Computed values

1. ilmenite zinc metastannate: HSE06 hybrid DFT computed lowest direct bandgap 3.371 eV, median optical transition energy E_med 10.53 eV [experiment: optical gap = 3.7 eV (at an unstated temperature, by optical absorption)]
2. Ga2F3 [C2/m]: DSH computed lowest direct bandgap 4.289 eV, median optical transition energy E_med 7.323 eV
3. monoclinic ordered Ba0.5Sr0.5Bi2O6 [C2/m], (001) biaxial strain, ε = +0.8%: HSE06 hybrid DFT computed lowest direct bandgap 2.746 eV
4. cubic ordered Sr0.5Ca0.5Y2O4 [F-43m]: MS2 computed lowest direct bandgap 4.483 eV
5. trigonal SiC (silicon carbide) [P3m1]: SCAN0 computed lowest direct bandgap 4.923 eV, median optical transition energy E_med 9.724 eV [experiment: SiC (3C, F-43m): smallest direct gap = 6.0 eV (298 K)]
6. triclinic C6H14N4O4S2 [P-1], P = 0.5 GPa: PBE0-1/3 computed lowest direct bandgap 5.155 eV
7. monoclinic Br7 S1 Ta3 [Cm]: HSE06+D3(BJ) computed lowest direct bandgap 1.613 eV, median optical transition energy E_med 6.480 eV
8. ScAl3S4F4 [P3m1]: HSEsol computed lowest direct bandgap 4.686 eV
9. tetragonal Be1 Cd4 Se5 [I-4]: TASK computed lowest direct bandgap 2.366 eV
10. Ba3SiS4O [R3m], at 1 GPa: DD-PBE0 computed lowest direct bandgap 4.504 eV
11. Y6ScGaN8 [P2/m]: HSE06 hybrid DFT computed lowest direct bandgap 1.321 eV
12. β-quartz silica, +1.6% [0001] uniaxial strain: GW (G0W0@PBE) computed lowest direct bandgap 8.853 eV [experiment: unstrained SiO2 (P42/mnm): optical gap = 8.75 eV (single crystal, 290 K, optical absorption threshold)]
13. rhombohedral Bi1 S3 Sc1 [R3c], (0001) biaxial strain, ε = -1%: B3LYP computed lowest direct bandgap 2.815 eV
14. rhombohedral SnS2 (tin disulfide) [R-3m]: rVV10 computed lowest direct bandgap 1.396 eV [experiment: SnS2 (CdI2 type (C6), P-3m1): smallest direct gap = 2.88 eV (direct transition, optical absorption)]
15. beta-SnSe [Cmcm], -1.5% biaxial strain in the (001) plane: M06-SX computed lowest direct bandgap 0.898 eV [experiment: unstrained SnSe (orthorhombic layered Pmcn, Pnma): smallest direct gap = 1.05 eV (300 K, polarised white-light reflection/transmission)]
16. monoclinic Br1 C1 Ca2 I1 N1 P1 [Pm]: HSE06 hybrid DFT computed lowest direct bandgap 3.699 eV
17. orthorhombic BaTi2O5 (barium dititanate) [Pnma], uniaxial strain ∥ [010]: +1.6%, transverse dimensions constant: HSE06 hybrid DFT computed lowest direct bandgap 4.639 eV
18. rhombohedral As1 Sc1 Se1 Te2 [R-3m], at the lattice parameters of ScSbSeTe2: mBEEF computed lowest direct bandgap 0.758 eV
19. triclinic ordered Hf0.125Ti0.875O2 [P1], -2% [001] uniaxial strain: GW (G0W0@r2SCAN) computed lowest direct bandgap 3.842 eV
20. tetragonal Al1 Fe1 Ga1 [I4mm], P = 6 GPa: r2SCAN+rVV10 computed lowest direct bandgap 0.670 eV
21. tetragonal ordered ZnGe0.5Si0.5P2 [I-4]: r2SCAN0 computed lowest direct bandgap 2.878 eV
22. monoclinic Ba1 Ge1 Li2 S1 Se2 Te1 [Cm]: HSE06 hybrid DFT computed lowest direct bandgap 1.992 eV
23. orthorhombic C2H3P5O2 [P212121]: rVV10 computed lowest direct bandgap 1.311 eV
24. cubic PdSe2 (palladium diselenide) [Fd-3m]: r2SCAN+D3(BJ) computed lowest direct bandgap 0.656 eV